compound	symmetry	case	method	remark	result	expt.
Na2Zr3O2N2	P-3m1	-	r2SCAN+rVV10	-	density 4.97 g/cm³; energy above competing phases 78 meV/atom; cohesive energy 6.05 eV/atom; states at Fermi level 0.30 per eV per atom	-
NaCuBeSnS4	I-4	(110) surface	r²SCAN	-	surface energy 0.4 J/m²	-
Y6Pd30Bi4H	P-6m2	NM calculation	r²SCAN	-	formation energy -0.6 eV per atom	-
hexagonal Sc3In	P63/mmc	-	r²SCAN	-	formation energy -0.4 eV per atom	-
Zr32N43	C2/m	hydrogen interstitial (H_i)	r²SCAN	-	binding energy of one added H atom 2.55 eV; volume that one added H atom takes up -0.5 Å³; change of the cell's net moment with one H atom added -1.73 μB	-
SrRh3O6	C2/m	-	r²SCAN	the magnetic order is undecided	net magnetic moment 0.1 μB per atom	-
Nb2VN3	P-62m	-	r²SCAN	-	formation energy -1.3 eV per atom	-
trirutile Ta2VO6	-	-	HSE	-	volume 12 Å³ per atom	volume = 11.05 Å³/atom (diffraction)
orthorhombic SiP2	Pnma	-	r²SCAN	-	bulk modulus 24 GPa	SiP2 (phase not stated): bulk modulus = 128.4 GPa (298 K)
IrSn2Ge	Cmce	-	r²SCAN	-	net magnetic moment 0.0 μB per atom	-
Ca3GeSe2S2	Cmc21	-	r2SCAN+rVV10	-	net magnetic moment 0.0 μB per atom	-
LaAgAlTaO6	F-43m	-	HSE	-	volume 12 Å³ per atom	-